Computed values

K2AgGaF6 (Fm-3m, No. 225) by WC => V/N 15.5 A^3/atom
niobium subcarbide (P-3m1, No. 164) by PET-OMAD-S (machine-learned potential) => V/N 13.8 A^3/atom
MgCuO2 (I41/amd, No. 141) by LDA => V/N 9.1 A^3/atom
Ba2SnTiO6 (Amm2, No. 38) by rigid-ion Morse (force field) (remark: doubtful) => V/N 13.4 A^3/atom
calcite-type strontium carbonate (R-3c, No. 167) by PBEsol => V/N 14.3 A^3/atom; vs expt.: SrCO3 (Pnma): volume 12.95 Å³/atom (diffraction)
TiAlN2 (P3m1, No. 156) by PBEsol => V/N 11.3 A^3/atom
LiAgF2 (R-3m, No. 166) by PET-MAD-S 1.6 (machine-learned potential) => V/N 12.0 A^3/atom
HfTaTe4 (P2/m, No. 10) by rev-vdW-DF2 => V/N 28.1 A^3/atom
half-Heusler TiPdSn by PBEsol => V/N 19.2 A^3/atom
TaSbO5 (Cc, No. 9) by PBE => V/N 12.2 A^3/atom
C40 NbSi2 (P6222) by PBE => V/N 14.7 A^3/atom; vs expt.: volume 14.60 Å³/atom (diffraction)
MnFePt6 (Fm-3m) by PET-OMat-S (machine-learned potential) (remark: not the ground state) => V/N 15.0 A^3/atom